Calculated properties

## tetragonal PbCl2 [P4_2/mnm]
PET-OMAD-S (machine-learned potential) results
volume: 32.8 Å³/atom
measured: PbCl2 (Pnma): volume = 25.91 Å³/atom (diffraction)

## RbBa4Sb3O [I4/mcm]
SevenNet-0 (machine-learned potential) results
volume: 38.4 Å³/atom

## hexagonal TaNb2Ni9 [P6_3mc]
PBE results
volume: 12.4 Å³/atom

## cubic AlLaO3 [Pm-3m], ε_[110] = +1%, uniaxial
r²SCAN+D3(BJ)-ATM+SOC results
volume: 10.9 Å³/atom
measured: unstrained AlLaO3 (Pm-3m): volume = 11.11 Å³/atom (diffraction)

## orthorhombic In3GaPSb3 [Pmm2]
PBE results
volume: 32.2 Å³/atom

## orthorhombic PtSn4 [Ccce]
PBE results
volume: 25.1 Å³/atom
measured: volume = 23.39 Å³/atom (diffraction)

## cubic Ba2CoWS6 [Fm-3m], pressurized to 8 GPa
PBE results
volume: 19.7 Å³/atom

## monoclinic HfWTi2O8 [Pm], ε_[100] = -3%, uniaxial
r2SCAN results
volume: 11.1 Å³/atom

## monoclinic Ag2In [Cm], (001) plane strained biaxially by -2.4%
LDA results
volume: 17.6 Å³/atom

## Mg2CdZnO4 [P4mm], +1.6% uniaxial strain along [110]
PBEsol results
volume: 10.7 Å³/atom

## pyrochlore Pb2Ta2O7 [Fd-3m], pressurized to 3 GPa
PBE results
volume: 14.1 Å³/atom

## Ta3Ag [P2/m]
r2SCAN results
volume: 17.8 Å³/atom

## hexagonal TiWAl [P-6m2]
r2SCAN results
volume: 15.8 Å³/atom

## WVSe2Te2 [P-6m2], no spin
rev-vdW-DF2 results
volume: 22.3 Å³/atom

## trigonal InGaAlP3 [P3m1]
GFN1-xTB (tight binding) results
volume: 23.2 Å³/atom

## zinc-blende CdTe [F-43m], ε_[001] = +3.6%, uniaxial
PBE+D3(BJ) results
volume: 35.4 Å³/atom
measured: unstrained CdTe (F-43m): volume = 34.01 Å³/atom (diffraction)